Calculated properties

Formula	Symmetry	System	Functional	Remark	Result	observed
ZrCoNiZn	F-43m	-	GGA-PBEsol	without LO-TO splitting	highest-frequency Γ mode without LO–TO splitting 233 cm^-1	-
Ti5Mn4Cu	P4/mmm	(110) slab, 8.4 Å film	WC	doubtful	N(E) within ~0.2 eV of EF 1.156 states/eV per atom; spin polarization ratio near the Fermi energy -41.08 %; max. atomic spin moment ms 2.850 Bohr magnetons	-
Zr2Pt3Se10	P-3m1	neutral Zr vacancy, 45-atom cell	r2SCAN meta-GGA	-	N(E) within ~0.4 eV of EF 0.297 states/eV per atom	-
FePt2Ni6	C2/m	(001) slab, 7.2 Å film	GGA-PBEsol	-	net magnetic moment μ 0.87 μB/atom	-
ErMnO3	Pnma	-	GGA-PBEsol	-	atomic volume 10.6 Å^3/atom	ErMnO3 (P63cm): volume 12.32 Å³/atom (293 K, diffraction)
MgCu2Se2	-	(11-20) thin film, about 8 Å thick (on the ordered crystal's own axes)	HSE06 hybrid DFT	-	ionization energy 5.38 eV	-
Mo3SnS7Te	P3m1	vanadium-on-Mo substitution (site 1 of 3), 1 in 9	N12	doubtful: it includes the strain energy of another functional's geometry	ΔE_sub 0.17 eV	-
CoAl3	P63/mmc	(0001) slab, 15.0 Å film	DFT-LDA	-	work function Φ 3.78 eV	-
Pb3SSeTe	P3m1	-	r2SCAN meta-GGA	-	unit cell dimension a 4.404 Å; length of lattice vector c 21.55 Å	-
AuAg	P-6m2	(11-20) slab, 4.3 Å film	GGA-PBEsol	-	work function Φ 5.00 eV	-
Zr3CoNi2Al3	P-62m	(10-10) slab, 11.7 Å film	GGA-PBEsol	-	work function Φ 3.79 eV	-
EuHg	Pm-3m	(110) slab, 10.7 Å film	HSE06 hybrid DFT	-	work function Φ 2.99 eV	-
Fe2SiGe	P21	-	r2SCAN+rVV10	-	N(E) within ~0.4 eV of EF 0.637 states/eV per atom; spin polarization ratio near the Fermi energy -52.73 %; max. atomic spin moment ms 1.549 Bohr magnetons	-
Cd3Hg2STe4	R3m	(11-20) slab, 6.8 Å film	PET-OMat-S (machine-learned potential)	-	surface energy 0.16 J/m²	-
CaCr2O6	C2/m	-	mTASK	-	calculated maximum gap around the Fermi energy 0.978 eV; calculated energy gap between occupied and unoccupied states 0.567 eV	-
Zr2S	Cmcm	-	HISS	-	calculated bandgap energy 0.00 eV	-
PbSnS2	-	(10-10) film, about 8 Å thick ({211} on the underlying cubic axes), with Hg for the outermost Pb	GGA-PBEsol	-	ionization energy 4.66 eV	-
TaV2Ru	F-43m	neutral Ta vacancy, 32-atom cell, from the pure elements	HSE06 hybrid DFT	doubtful: it includes the strain energy of another functional's geometry	defect formation energy 3.66 eV	-
Cs4PdPtTe4	C2/m	-	r2SCAN meta-GGA	-	directionally averaged hole effective mass (harmonic mean) 1.226 m_0; mixing energy relative to Cs2PdTe2 and Cs2PtTe2 in the Immm structure 1.915 meV atom⁻¹	-
MoRuIrO6	P3m1	-	GGA-PBEsol	-	lowest zone-center optical phonon frequency (negative if imaginary) 148.0 cm^-1	-
WMo2Se4Te2	Cm	two-dimensional structure, 2 layers	N12-SX	-	calculated lowest direct bandgap 1.276 eV	-
GaAl5P2As4	P3m1	neutral Ga on the Al site (site 4 of 5), 48-atom cell	r2SCAN meta-GGA	-	mean outward displacement of first-shell atoms from the defect site 0.002 Å; maximum change in position of a host atom 0.006 Å	-
La2Pt3HfGe4	C222	Sb-on-Ge substitution (site 1 of 3), 1 in 12	optB88-vdW	-	N(E) within ~0.4 eV of EF 0.388 states/eV per atom	-
FrCrSe2	R-3m	(11-20) slab, 3.9 Å film	GGA-PBEsol	-	net magnetic moment μ 0.75 μB/atom	-
Mg2HfPd9	P4/mmm	neutral missing Pd atom (site 2 of 4), 48-atom cell	r2SCAN meta-GGA	-	mean outward displacement of first-shell atoms from the defect site -0.038 Å; maximum change in position of a host atom 0.059 Å	-
WMo3Se7Te	P3m1	Bi substituting for W, 1 in 4	rVV10	doubtful: the moment doesn't fit the electron count, so bands are partly filled on this k-mesh	calculated energy gap between occupied and unoccupied states 0.000 eV	-
Lu4PtCd	F-43m	neutral Cd self-interstitial, 24-atom cell, from the pure elements	r2SCAN meta-GGA	-	defect formation energy 1.44 eV	-
MgCdS2	Pna21	(100) slab, 10.6 Å film	r2SCAN meta-GGA	-	calculated bandgap energy 2.76 eV	-
Zn3SSeTe	Imm2	-	Stillinger-Weber (force field)	-	atomic volume 23.8 Å^3/atom	-
alpha-AgGaO2	R-3m	-	AM05+U	-	calculated maximum gap around the Fermi energy 0.689 eV; calculated energy gap between occupied and unoccupied states 0.689 eV	band gap 2.4 eV (α)
YIr3AlB	P63/mmc	-	r2SCAN meta-GGA	-	formation enthalpy -0.65 eV/atom	-
V2GaC	R3m	-	GGA-PBEsol	without LO-TO splitting	highest-frequency Γ mode without LO–TO splitting 718 cm^-1	-